DFT results

Crystal	Symmetry	Case	Theory	Remark	Result	experimental value
vanadium dioxide(R)	-	[001], [100] shear strain component = +1.5%	DFT (r2SCAN)	-	mean distance to the nearest neighbour 1.904 Å; shortest distance from O to its first shell of neighbours 1.904 Å; longest distance from O to its first shell of neighbours 1.928 Å	-
Ti2MoSn	P42/mmc	-	DFT (PBEsol)	-	density of states within about 0.4 eV of the Fermi level 1.264 states/eV per atom; highest zone-centre vibration of the computed cell 301.8 cm⁻¹	-
Li2Ta2Se3S	#156	-	PET-OMat-S (machine-learned potential)	-	shear modulus (Hill average) 46.10 GPa; Young's modulus (Hill average) 114.3 GPa; elastic constant C11 157.0 GPa; elastic constant C12 54.37 GPa; elastic constant C13 34.98 GPa; elastic constant C33 110.8 GPa	-
TaVN2	#164	-	LAK	-	density of states within about 0.4 eV of the Fermi level 0.434 states/eV per atom	-
AlB2-type tantalum diboride	-	-	DFT (r2SCAN)	-	volume 9 Å³ per atom	volume 8.90 Å³/atom (diffraction)
WTaMoCo5	#8	-	DFT (PBEsol)	-	volume 12 Å³ per atom	-
CoPd2Ni3GeSi5	Pmm2	-	MACE-MPA-0 (machine-learned potential)	-	volume 13 Å³ per atom	-
Zr4CN	#65	-	DFT (r2SCAN)	-	density 6.495 g/cm³; mean distance to the nearest neighbour 2.289 Å; lattice constant a 7.704 Å; lattice constant b 7.729 Å; lattice constant c 3.357 Å; mean distance from the Zr site to its 3 nearest neighbours 2.295 Å	-
Fe4PdAl5	#123	-	DFT (PBEsol)	-	energy of formation -0.5 eV per atom	-
ScPt2Pb	#63	-	hybrid DFT (HSE06)	-	volume 19 Å³ per atom	-
Sn2C3Si3	#38	-	revTPSS	-	volume 15 Å³ per atom	-
rocksalt yttrium arsenide	#225	lattice fixed to that of NpAs	DFT (PBEsol)	without LO-TO splitting	top optical phonon 199 cm⁻¹	-
alpha-molybdenum monoboride	-	at 4 GPa	DFT (r2SCAN)	-	calculated band gap 0.0 eV	MoB (α, I41/amd) at ambient pressure: band gap 0 eV (metallic, no gap)
Ge2Sn2Se3Te	#99	-	B1WC	-	calculated smallest direct gap 0.774 eV	-
CsCl-type TiAu	-	-	DFT (LDA)	doubtful	net moment 0.0 μB per atom	-
TiV2C2	#71	-	DFT (PBEsol)	without LO-TO splitting	top optical phonon 709 cm⁻¹	-
V6PtAl	Pm-3	-	MACE-MPA-0 (machine-learned potential)	-	shear modulus (Hill average) 68.15 GPa; Young's modulus (Hill average) 179.1 GPa; elastic constant C11 262.0 GPa; elastic constant C12 109.8 GPa; elastic constant C44 63.32 GPa; Poisson's ratio (Hill average) 0.314	-
C4H7BrINTe2	#9	-	r2SCAN+D4	-	mean electron mass 2.22 electron masses	-
GeSe2 (germanium diselenide)	#122	biaxial ε_∥ = +1.6%, (001) plane	LAK	-	hole mass (harmonic mean over directions) 0.560 m_e; energy relative to the unstrained cell 0.746 meV/atom; mean in-plane stress, positive in tension 0.318 GPa	-
Li3NpO4	Fmmm	-	HISS	-	largest spin moment on one atom 1.759 μB	-
anatase hafnium oxide	#141	-	HSE06@PBE	-	calculated smallest direct gap 6.559 eV	HfO2 (phase not stated): smallest direct gap 5.9 eV
Pb3SnSe3Te	#38	-	WC	-	volume 30 Å³ per atom	-
WNiCoCu	#216	-	hybrid DFT (HSE06)	doubtful	density of states within about 0.2 eV of the Fermi level 0.165 states/eV per atom; largest spin moment on one atom 1.769 μB	-
Li3CoC4	#71	-	DFT (PBEsol)	-	longitudinal speed of sound in a polycrystal 7.113 km/s; transverse speed of sound in a polycrystal 4.252 km/s; elastic Debye temperature 655.3 K	-
SrRu2O6	#162	biaxial ε_∥ = -0.75%, (11-20) plane	DFT (r2SCAN)	-	energy relative to the unstrained cell 0.681 meV/atom; mean in-plane stress, positive in tension -0.960 GPa	-
Sc3PTe2	#15	-	MACE-MPA-0 (machine-learned potential)	without LO-TO splitting	top optical phonon 297 cm⁻¹	-
HfZr4Hg	#123	-	DFT (LDA)	-	calculated band gap 0.0 eV	-
La2Y2Ge2O	#139	-	DFT (r2SCAN)	-	bulk modulus 79 GPa	-
Ti3Sn	#221	biaxial ε_∥ = -0.8%, (001) plane	HSE12s	doubtful: the average over energy may be far from the value at the Fermi level itself, and can even change the other way	density of states within about 0.2 eV of the Fermi level 0.857 states/eV per atom	-
SnGe4Si7	Cm	-2% biaxial strain in the (010) plane	DFT (r2SCAN)	-	energy relative to the unstrained cell 11.30 meV/atom; mean in-plane stress, positive in tension -4.171 GPa	-
InAlWS6	#163	-	mBEEF	-	calculated band gap 0.0 eV	-
RuPtP	F-43m	-	PET-OMAD-S (machine-learned potential)	-	bulk modulus 245 GPa	-